{"compound": "TeSeO4", "space_group": "P42/m", "method": "HSE06+D3", "volume [Å3/atom]": 15, "measured": "TeSeO4 (P1): volume 15.14 Å³/atom (diffraction)"}
{"compound": "YW2Si2C", "space_group": "P4/mmm", "method": "DFT-r2SCAN", "modulus of rigidity (G) [GPa]": 101, "E-modulus [GPa]": 260}
{"compound": "Rb11Bi5O12", "space_group": "Cm, #8", "method": "r²SCAN+rVV10", "bulk modulus [GPa]": 27}
{"compound": "La4Ni5Cu2", "space_group": "P2/m, #10", "method": "DFT-r2SCAN", "magnetic moment [μ_B/atom]": 0.0}
{"compound": "C11b FeAl2", "method": "DFT-r2SCAN", "bulk modulus [GPa]": 126}
{"compound": "BaZnOTe", "space_group": "R3m", "method": "rev-vdW-DF2", "crystal density [g cm⁻³]": 5.57, "formation energy with respect to competing phases [meV atom⁻¹]": -26}
{"compound": "WMoTe4", "space_group": "Cm", "system": "(201) surface", "method": "DFT-r2SCAN", "remark": "may be polar", "surface energy σ [J m-2]": 0.6}
{"compound": "Mg3Zn3Mn2Mo7ON14", "space_group": "P3m1, #156", "method": "DFT-HSE06", "calculated energy gap [eV]": 1.0}